DFT results

Within HSE06 hybrid DFT, alpha-sodium tetrathioantimonate is found to have a calculated E_g^dir of 3.17 eV. Ruddlesden-Popper Ba3Zr2S7 in P42/mnm (geometry optimized at the r²SCAN+rVV10 level) was studied in LC-ωPBE, where its calculated band-gap energy equals 6.22 eV. When it is measured, the band gap is 1.28 eV (single crystal, 295 K, photoluminescence peak). Within LAK, perovskite YTiO3 in Pnma is found to have a bulk modulus B of 187 GPa. When it is measured, the bulk modulus is 163 GPa (orthorhombic perovskite (GdFeO3 type), 295 K, synchrotron powder XRD in diamond-anvil cell). rhombohedral LiSn2As2 in R-3m was studied in vdW-DF-cx, where its a equals 3.992 Å and its lattice constant c equals 25.097 Å. Within r2SCANh, SrGa2S4 in Fddd is found to have an average volume per atom of 23.6 Å³ per atom. B2 caesium bromide was studied in revPBE, where its a equals 4.538 Å. Measurements on it find a = 4.296 Å (CsCl type). cubic CaZrO3 in Pm-3m was studied in vdW-DF-cx, where its a equals 4.106 Å. As measured, it has a = 4.02 Å (diffraction). tetragonal LaCoGe3 in I4mm was studied in HSEsol, where its T_Debye equals 380 K. hexagonal rhenium tetraboride in P63/mmc was studied in rVV10, where its G (polycrystalline average) equals 217 GPa, its isotropic Young's modulus equals 526 GPa, its polycrystalline Poisson's ratio ν equals 0.211, its elastic modulus C11 equals 563 GPa, its elastic modulus C12 equals 117 GPa and its elastic modulus C13 equals 116 GPa. cubic praseodymium hexaboride in Pm-3m was studied in AM05, where its formation energy equals -0.48 eV per atom. Within DFT-LDA, orthorhombic VAu2 in Cmcm is found to have an average volume per atom of 15.2 Å³ per atom. Experimentally, it has a volume of 15.93 Å³/atom (diffraction). Within DFT (PBEsol), orthorhombic CeRhAs in Pnma is found to have an average volume per atom of 19.2 Å³ per atom. As measured, it has a volume of 19.92 Å³/atom (diffraction). Within r2SCAN0, orthorhombic La3CuO2S3 in Pnma is found to have an a of 14.054 Å, a cell length b of 3.936 Å and a lattice constant c of 12.543 Å. Experiment gives it a = 14.032, b = 3.934, c = 12.521 Å (diffraction, on the paper's own axes). Within r2SCAN meta-GGA, ZrIr in Pm-3m is found to have an average volume per atom of 17.9 Å³ per atom. Measurements on it find a volume of 18.26 Å³/atom (diffraction). Within LC-ωPBE, monoclinic LiSrBO3 in P21/c (r2SCAN-optimized structure) is found to have a calculated E_g^dir of 12.06 eV. rhombohedral dipotassium magnesium dicarbonate in R-3m was studied in r2SCAN, Reuss's bound, as under hydrostatic pressure, where its bulk modulus B equals 55 GPa. When it is measured, the bulk modulus is 57 GPa (single crystal, synchrotron single-crystal XRD in a diamond-anvil cell).